Within DFT (r2SCAN), Th2Zr4H13 [Imm2, No. 44] is found to have a net magnetic moment μ of 0.00 μB per atom.
TiPt [Pnma] was studied in PBEsol, at 300 K with vibrations, where its vibrationally corrected PBEsol equilibrium volume at 300 K equals 15.39 Å3/atom. Measurements on TiPt (Pm-3m) find a volume of 16.26 Å³/atom (diffraction).
Within r²SCAN+D4, CuSBr [P21/c] is found to have an E_form of -0.17 eV atom⁻¹.
B1 BaS (start: HSE06) was studied in derived from G0W0@HSE06, where its one-shot GW bandgap correction ΔEg on top of HSE06 equals 0.97 eV.
Within hybrid DFT (HSE06), FeTe2 [Pa-3, No. 205] is found to have a computed band gap of 0.00 eV. In the lab, FeTe2 (marcasite, Pnnm) shows a band gap of 0.92 eV (polycrystal, thermal gap, from data above 600 K).
CaCrF6 [R-3, No. 148] was studied in r²SCAN+U, where its mass per unit volume equals 3.00 g/cm3 and its decomposition energy (negative if stable) equals -20 meV/atom.
Within hybrid DFT (HSE06), Li3LaP2 [P-3m1] is found to have a computed Eg^dir of 1.46 eV.
Within DFT (r2SCAN), Sr5Sn2P6 [Pbam, No. 55] is found to have a mass per unit volume of 4.05 g/cm3, a decomposition energy (negative if stable) of 0 meV/atom and an energy of cohesion of 3.79 eV atom⁻¹.